We ran HSE12s on RhIn2 (space group #225) and found that its calculated Eg is 0.00 eV.

We ran PBE0 on MgAl2SnAs4 (space group #121) and found that its calculated Eg is 2.54 eV.

We ran DSH on MgGeSe2 (space group #186) (at the lattice parameters of MgGeS2) and found that its calculated Eg is 1.56 eV.

Measurements on unstrained NbSi2 (P6222) find a band gap of 0 eV (a metal, no gap). We ran r2SCAN on NbSi2 (space group Cmcm) (+2.4% biaxial strain in the (001) plane, other dimensions held) and found that its calculated Eg is 0.00 eV.

We ran HSE06 on IrPtSn4 (space group P4/mmm) and found that its calculated Eg is 0.00 eV.

When Li3ClI2 (space group #44) ((001)-plane biaxial strain: +0.75%) is calculated with r²SCAN+D3(BJ), the calculated Eg is 4.80 eV.

We ran LDA on Ta2TiSi3C6 (space group P3m1) (+1.2% shear strain between [0001] and [11-20]) and found that its calculated Eg is 0.00 eV.

When wolframite-type indium tantalate is calculated with HSE06, the calculated Eg is 5.34 eV.

We ran HSE06 on ordered Cs0.5K0.5O (space group #15) and found that its calculated Eg is 3.57 eV.

We ran TASK on GeSb2Se4 (space group R-3m) (-2.25% uniaxial strain along [0001]) and found that its calculated Eg is 0.52 eV.

When CuWSe4 (space group #13) is calculated with HISS, the calculated Eg is 0.00 eV.

We ran HSE06 on Ta2W4Mo (space group #166) (uniaxial strain ε = -0.8% along [0001]) and found that its calculated Eg is 0.00 eV.